First-principles data

With HSE06 hybrid DFT, we obtain for molybdenum diselenide (MoSe<sub>2</sub>) (Pnnm, orthorhombic) a calculated band gap of 0.00 eV. When MoSe2 (2H, P63/mmc) is measured, the band gap is 1.08 eV (300 K, photocurrent spectroscopy).
Calculations on BaNi3Cu2 (P6/mmm) with LDA (VWN) yield a DOS near E<sub>F</sub> (about ±0.2 eV) of 0.875 states/eV per atom.
With SevenNet-l3i5+D3(BJ) (machine-learned potential), we obtain for ScFClI (R3m, rhombohedral) a G<sub>Hill</sub> of 7.20 GPa, a Young's modulus (Voigt–Reuss–Hill average) of 19.66 GPa, an elastic modulus C<sub>11</sub> of 63.97 GPa, an elastic modulus C<sub>12</sub> of 53.03 GPa, an elastic modulus C<sub>13</sub> of 2.90 GPa and an elastic modulus C<sub>33</sub> of 24.85 GPa.
Calculations on Ru3Al5 (Amm2) with MACE-MPA-0 (machine-learned potential) yield a bulk modulus of 153 GPa.
With DFT (PBEsol), we obtain for Mg<sub>2</sub>Y<sub>3</sub>Al (P-3m1, trigonal) a DOS near E<sub>F</sub> (about ±0.2 eV) of 0.988 states/eV per atom, a G<sub>Hill</sub> of 30.78 GPa, a Young's modulus (Voigt–Reuss–Hill average) of 77.06 GPa, an elastic modulus C<sub>11</sub> of 110.4 GPa, an elastic modulus C<sub>12</sub> of 30.12 GPa and an elastic modulus C<sub>13</sub> of 16.01 GPa.
With rVV10, we obtain for Ga2Se2S (Cm) (remark: without LO-TO splitting) a highest-frequency Γ mode without LO–TO splitting of 325 1/cm.
Calculations on Pd<sub>2</sub>InAl<sub>2</sub> (C2/m, monoclinic) with optPBE-vdW yield a DOS near E<sub>F</sub> (about ±0.4 eV) of 0.292 states/eV per atom.
Calculations on CuBSSe (Cc, monoclinic) with DFT (PBEsol) yield a ΔE<sub>f</sub> of -0.27 eV/atom.
Calculations on RbAgAlF<sub>6</sub> (C2, monoclinic) with DFT (PBEsol) yield an average volume per atom of 17.0 Å³/atom.
Calculations on TlCl<sub>2</sub>Br (Cm, monoclinic) with r2SCAN+D3(BJ) yield a ΔE<sub>f</sub> of -0.88 eV/atom.
With LDA+U, we obtain for Rb<sub>3</sub>CuI<sub>2</sub> (Immm, orthorhombic) (+1% equibiaxial strain in (001)) (remark: without LO-TO splitting) a highest-frequency Γ mode without LO–TO splitting of 89 1/cm.
Calculations on PtPd<sub>2</sub> (P-3m1, trigonal) (+2% equibiaxial strain in (0001)) with r2SCAN meta-GGA yield a calculated band gap of 0.00 eV.
Calculations on omega-tungsten diboride with HSE06 hybrid DFT yield an average volume per atom of 9.1 Å³/atom. In experiments on WB2 (P63/mmc), the volume is 8.91 Å³/atom (diffraction).
With HSE06 hybrid DFT, we obtain for zinc-blende CdTe (F-43m) a calculated direct band gap of 1.516 eV. When it is measured, the band gap is 1.44 eV (298 K).
With HSE06 hybrid DFT, we obtain for CaAg2Sn3 (P6/mmm) a calculated band gap of 0.00 eV.
Calculations on FrOsF<sub>6</sub> (R-3m, rhombohedral) with r2SCAN+D3(BJ)-ATM yield a net magnetic moment μ of 0.38 μB/atom.